monoclinic Ta₃VMoC₅ [Cm, monoclinic]
functional: HSE06
density of states within about 0.2 eV of the Fermi level: 0.269 states/eV per atom

Mo2Co3Si4 [Imm2], +3.6% biaxial strain in the (001) plane, other dimensions held
functional: PBEsol
density of states within about 0.2 eV of the Fermi level: 0.782 states/eV per atom
energy relative to the unstrained cell: 46.45 meV/atom
mean in-plane stress, positive in tension: 14.24 GPa

monoclinic Pt₂AlSi [P2₁/m, monoclinic]
functional: MACE-MPA-0 (machine-learned potential)
bulk modulus: 166 GPa

trigonal BeCd₅Te₆ [P3m1, trigonal], -1.2% biaxial strain in the (11-20) plane
functional: PET-MAD-S 1.6 (machine-learned potential)
energy relative to the unstrained cell: 1.631 meV/atom
mean in-plane stress, positive in tension: -0.671 GPa

monoclinic BiIn₂SbTe₆ [Cm, monoclinic]
functional: vdW-DF3-opt1
calculated band gap: 0.00 eV

orthorhombic NiPt₃Te₄ [Fmmm, orthorhombic], +3% biaxial strain in the (001) plane
functional: PBEsol
volume: 26.2 Å³ per atom

monoclinic WMo₆ [C2/m, monoclinic], +1.6% biaxial strain in the (001) plane
functional: PBEsol
density of states within about 0.2 eV of the Fermi level: 0.633 states/eV per atom
energy relative to the unstrained cell: 10.19 meV/atom
mean in-plane stress, positive in tension: 6.850 GPa

monoclinic InGaAl₂BAs₅ [Cm, monoclinic]
functional: PET-OMAD-S (machine-learned potential)
formation energy: -0.18 eV per atom

orthorhombic Fe₃GaN [Cmcm, orthorhombic]
functional: BLYP
magnetic moment: 1.09 μB per atom

tetragonal SiGe [P4̄m2, tetragonal]
functional: PBEsol
shear modulus (Hill average): 55.46 GPa
Young's modulus (Hill average): 135.7 GPa
elastic constant C11: 163.8 GPa
elastic constant C12: 28.20 GPa
elastic constant C13: 53.82 GPa

hexagonal Cs₄K₂SbP [P6̄m2, hexagonal], -1% uniaxial strain along [0001]
functional: SCAN0
calculated smallest direct gap: 1.569 eV

monoclinic C₂H₆Se₆ [P2₁/c, monoclinic]
functional: rVV10
electron effective mass: 1.31 electron masses

tetragonal RbAgC₂ [P4/mmm, tetragonal]
functional: SOGGA11
remark: doubtful: it relaxed to a cell whose proportions differ from the given one's by over 8%
formation energy: 0.30 eV per atom

monoclinic HfSnS₃Se [Cm, monoclinic], -2.4% uniaxial strain along [010], other dimensions held
functional: rev-vdW-DF2
density of states within about 0.2 eV of the Fermi level: 0.154 states/eV per atom
energy relative to the unstrained cell: 4.870 meV/atom
uniaxial stress, positive in tension: -2.853 GPa

monoclinic Cd₂Zn₄STe₂Se₃ [Cm, monoclinic], -2% biaxial strain in the (001) plane
functional: r2SCAN
volume: 25.4 Å³ per atom

trigonal Ga₂Al₂PAs₃ [P3m1, trigonal], +2% uniaxial strain along [0001]
functional: SCAN
volume: 22.5 Å³ per atom

Y4Ir7Pb6 [Im-3m], +0.5% uniaxial strain along [001]
functional: r2SCAN
volume: 20.6 Å³ per atom

La2Cu2AlInGa4 [Pmm2], +1.5% biaxial strain in the (100) plane
functional: r2SCAN
density of states within about 0.2 eV of the Fermi level: 0.272 states/eV per atom
energy relative to the unstrained cell: 4.752 meV/atom
mean in-plane stress, positive in tension: 2.496 GPa

trigonal Ta₂WMoCo₈ [P3m1, trigonal]
functional: PBEsol+DMFT
largest lasting moment of a d shell in the paramagnet: 0.406 μB
largest instantaneous moment of a d shell: 1.791 μB
mass enhancement of the quasiparticles: 1.454

Cr3Co [Pm-3n]
functional: HSEsol
remark: doubtful
volume: 10.8 Å³ per atom

Cs2BaClI3 [Immm]
functional: r2SCAN
remark: doubtful
electron effective mass: 0.39 electron masses

trigonal In₇GaTe₃Se₅ [P3m1, trigonal], +1.5% biaxial strain in the (0001) plane
functional: r2SCAN+D3(BJ)
volume: 31.9 Å³ per atom

monoclinic C₁₄H₈Se₂ [P2₁/c, monoclinic], +1% biaxial strain in the (100) plane
functional: TASK
calculated smallest direct gap: 2.864 eV

L12 VPd₃, +1% biaxial strain in the (001) plane
functional: PBEsol
density of states within about 0.2 eV of the Fermi level: 1.179 states/eV per atom
spin polarisation near the Fermi level: 88.14 %
largest spin moment on one atom: 1.281 μB
energy relative to the unstrained cell: 2.312 meV/atom
mean in-plane stress, positive in tension: 2.677 GPa

monoclinic Si₄AsN₃O₂ [Cc, monoclinic], P1 order with 31% unlike pairs
functional: MACE-MPA-0 (machine-learned potential)
formation energy: -1.31 eV per atom

Cr6FePt5 [Immm]
functional: SCAN+rVV10
remark: doubtful
magnetic moment: 0.58 μB per atom

cubic ScPd₂Sb [Fm3̄m, cubic]
functional: PBEsol+SOC
density of states within about 0.2 eV of the Fermi level: 0.350 states/eV per atom
mean Fermi velocity: 4.628 10⁵ m/s

NiAs-type PtSn [P63/mmc]
functional: HISS+SOC
volume: 19.9 Å³ per atom
measured: volume = 19.78 Å³/atom (diffraction)

tetragonal BaSrTiS₄ [I4mm, tetragonal]
functional: SevenNet-l3i5 (machine-learned potential)
bulk modulus: 55 GPa

BaSrPt2O6 [P3m1]
functional: MS2
electron effective mass: 2.39 electron masses

trigonal BaNbSbO₆ [P312, trigonal]
functional: HLE17
electron effective mass: 0.91 electron masses

Al4As3Sb [P-4m2]
functional: rSCAN
formation energy: -0.53 eV per atom